| compound | symmetry | system | functional | remark | volume [Å³ per atom] | observed |
|---|---|---|---|---|---|---|
| Fe6PtGe | P4/mmm | - | PBEsol | - | 12 | - |
| monoclinic Cs<sub>4</sub>IrS<sub>4</sub> | #12 | - | HSE06 | not the ground state | 37 | - |
| orthorhombic C<sub>2</sub>FeSc | #38 | -0.8% biaxial strain in the (001) plane | LDA | - | 10 | - |
| cubic CrIr<sub>7</sub> | #225 | +1.5% biaxial strain in the (111) plane | PET-OMat-S (machine-learned potential) | - | 15 | - |
| hexagonal potassium zirconium fluoride | #189 | - | TPSSh | - | 14 | K2ZrF6 (Cmcm): volume = 14.46 Å³/atom (diffraction) |
| CO2 | P42/mnm | at 1 GPa | r²SCAN+D3(BJ) | - | 13 | CO2 (Pa-3) at ambient pressure: volume = 14.82 Å³/atom (150 K, diffraction) |
| trigonal Cl<sub>6</sub>CuNiRb<sub>2</sub> | #164 | -1% biaxial strain in the (0001) plane | MACE-MPA-0 (machine-learned potential) | - | 26 | - |
| GdMn2Si2 | I4/mmm | - | r2SCAN | - | 16 | - |
| ψ-Au<sub>3</sub>In<sub>2</sub> | - | - | PET-MAD-S 1.6 (machine-learned potential) | - | 21 | - |
| hexagonal Ni<sub>7</sub>Pt | #187 | -1.2% biaxial strain in the (0001) plane | MEAM (force field) | - | 11 | - |
| tetragonal AgLaO | #129 | - | MACE-MPA-0 (machine-learned potential) | - | 21 | - |
| Li2CuTaS4 | Pc | - | PBEsol | - | 20 | - |